Computed values

| Compound | Symmetry | Case | Functional | Theoretical band gap [eV] | measured |
|---|---|---|---|---|---|
| B20 MnSi | - | (0 0 1) facet, 6.7 Å thick | DFT (PBEsol) | 0.00 | bulk MnSi (P213): band gap = 0 eV (a metal, no gap) |
| rutile-type ZrO2 | - | - | HSE06 hybrid DFT | 5.24 | ZrO2 (phase not stated): band gap = 5.8 eV (gate oxide) |
| NbWMo | Fmm2 | (0 1 0) facet, 11.3 Å thick | DFT (PBE) | 0.00 | - |
| InGa3As2Sb2 | P3m1 | (11-20) facet, 6.4 Å thick | r2SCAN meta-GGA | 0.66 | - |
| B4SbAs3 | P-43m | - | HSE06 hybrid DFT | 1.69 | - |
| AgAuHg2Te2I2 | Pmc21 | - | DFT (PBEsol) | 0.57 | - |
| rutile TiO2 | P42/mnm | - | WC | 1.81 | band gap = 3.0 eV (rutile) |
| chalcopyrite CuAlTe2 | - | (1 1 0) facet, 4.2 Å thick | HSE06 hybrid DFT | 2.51 | bulk CuAlTe2 (I-42d): band gap = 2.06 eV |
| FeVSi2 | P21 | - | DFT-LDA | 0.00 | - |
| Ga2TeSe | Cm | sheet, 4 layers | PBE+D3(BJ) | 0.24 | GaTe0.5Se0.5 (alloy, monoclinic, C2/m): band gap = 1.8 eV (nanostructure, photoluminescence) |
| alpha-quartz SiO2 | P3221 | (0001) surface, 7.4 Å film | PBEsol+D3(BJ) | 3.53 | bulk SiO2 (quartz, P3121): band gap = 9.0 eV (approximate) |
| In4AlGa3P8 | P3m1 | - | HSE06@PBE | 1.66 | - |
| rhombohedral LaGaO3 | R-3c | (11-20) facet, 11.2 Å thick | DFT (PBE) | 2.59 | bulk LaGaO3 (orthorhombic perovskite, Pnma): band gap = 4.4 eV |
| Mo4AlCrN6 | R3 | - | DFT (PBE) | 0.00 | - |
| Nb2AsP | Pc | - | PBE0 | 0.00 | - |
| SrNiO2 | Cmcm | (0 0 1) facet, 7.4 Å thick | HSE06 hybrid DFT | 2.60 | - |